DFT results

| Compound | Symmetry | Case | Theory | Remark | Result | experiment |
|---|---|---|---|---|---|---|
| K$_{2}$Ni$_{2}$Ti$_{2}$O$_{7}$(10$\bar{1}$1) | P$\bar{3}$1m, No. 162 | - | r²SCAN+U | - | E$_{surf}$ 0.58 J/m^2 | - |
| AgAuSc$_{2}$O$_{4}$(1 2 $\bar{1}$) | P2/c, No. 13 | - | r²SCAN+rVV10 | - | E$_{surf}$ 1.03 J/m^2 | - |
| Ba7Ca8Cu(O2)16 | P1 | - | PBE0 | the magnetic order is undecided | maximum atomic magnetic moment μ$_{max}$ 0.67 μB; saturation magnetization 0.02 T | - |
| Th$_{2}$MoN$_{3}$(0 1 1) | Immm, No. 71 | - | r²SCAN | - | E$_{surf}$ 1.86 J/m^2 | - |
| VS2 | R3 | - | r²SCAN+rVV10 | the magnetic order is undecided | maximum atomic magnetic moment μ$_{max}$ 0.91 μB; saturation magnetization 0.01 T; magnitude of the spin polarization at the Fermi level 34 %; energy advantage of parallel spin alignment over the best alternative arrangement -1 meV per magnetic atom | - |
| InSiS3 | P-31m | - | G₀W₀@r²SCAN | - | calculated G0W0 band gap 2.30 eV | - |
| calcium orthotellurate | Pna2$_{1}$, No. 33 | nonmagnetic calculation | r²SCAN+rVV10 | - | ρ 4.16 g/cc; crystal binding energy relative to isolated atoms 5.24 eV/atom | - |
| SmNiSn | Pnma, No. 62 | - | r²SCAN | 4f moments left out | net spin moment 0.00 μB per atom | - |
| Pt12Cu8Be | C2/m | - | r²SCAN | - | shear modulus 75 GPa; elastic modulus 203 GPa | - |
| KThMg$_{2}$P$_{2}$N | P4/nmm, No. 129 | - | r²SCAN+rVV10 | - | net spin moment 0.00 μB per atom | - |
| CuZnTe$_{2}$ | R3m, No. 160 | slab: large | r²SCAN | - | ΔE$_{ads}$(CO) at the r²SCAN level -0.68 eV | - |
| Sr2Si5N8 | Cc | - | r²SCAN+U ΔSCF, scaled to measurement | - | estimated position of the lowest-energy 4f–5d absorption of trivalent cerium 2.98 eV | - |
| Mg$_{2}$ZnO$_{3}$(0 0 1) | Immm, No. 71 | - | HSE06, as a correction to r²SCAN | - | HSE06-calculated ionization energy (IE) 5.87 eV; electron affinity (EA) from the HSE06 hybrid functional 1.11 eV | - |
| SiSe2 | P-4m2 | - | HSE06+D3 | - | calculated direct gap E$_{g}$^dir 1.88 eV; ρ 4.38 g/cc | SiSe2 (phase not stated): density 3.665 g/cm³ |
| Na6LiScAl2Sn2O12 | C2/m | - | r²SCAN | - | volume 10.8 Å³ per atom | - |
| BaLaZr$_{2}$SbO$_{5}$ | P4/nmm, No. 129 | - | r²SCAN | - | formation energy from the elements -3.11 eV/atom | - |
| Ta6NiOs | Pm-3 | (321) surface, no spin | r²SCAN | - | E$_{surf}$ 2.99 J/m^2 | - |
| V3Tc2 | I4/mmm | - | r²SCAN | - | net spin moment 0.00 μB per atom | - |
| Sr$_{9}$Lu$_{2}$Bi$_{2}$Se$_{9}$ | C2/m, No. 12 | - | r²SCAN | - | bulk modulus 45 GPa | - |
| AsTeSe | C2/m | - | r²SCAN+rVV10 | - | shear modulus 13 GPa; elastic modulus 34 GPa | - |
| ε-Bi2O3 | Pccn | - | GGA-PBEsol | - | net spin moment 0.00 μB per atom | - |
| Zr5CN4 | P63/mmc | (10-17) surface | r²SCAN | - | E$_{surf}$ 2.26 J/m^2 | - |
| Cu2SiSe3 | Cc | elements: metals | r²SCAN | - | minimum site-exchange energy of two unlike atoms 1.56 eV | - |
| CaF2 | Fm-3m | - | HSE | - | calculated direct gap E$_{g}$^dir 9.73 eV | smallest direct gap 12.1 eV (far-UV reflectance) |
| Zn30SiTe29 | P1 | - | r²SCAN | - | volume 28.3 Å³ per atom | - |
| Li$_{12}$Ag$_{36}$Po$_{5}$Te$_{2}$(0001) | P$\bar{3}$, No. 147 | - | r²SCAN | - | E$_{surf}$ 0.16 J/m^2 | - |
| Cs$_{3}$AgTe | Pnma, No. 62 | - | r²SCAN+rVV10 | - | net spin moment 0.00 μB per atom | - |
| Bi$_{2}$Zr$_{6}$N$_{5}$ | R$\bar{3}$m, No. 166 | - | r²SCAN+rVV10 | - | volume 15.6 Å³ per atom | - |
| LiMn$_{6}$Si$_{6}$ | P6/mmm, No. 191 | elements: metals | r²SCAN | - | minimum site-exchange energy of two unlike atoms 0.98 eV | - |
| lead aluminate | P1, No. 1 | - | r²SCAN | - | bulk modulus 63 GPa | - |
| ZrPt2 | Pnma | - | r²SCAN | - | volume 17.1 Å³ per atom | - |
| CaPtIn$_{2}$(0 1 0) | Cmcm, No. 63 | - | r²SCAN | - | E$_{surf}$ 0.82 J/m^2 | - |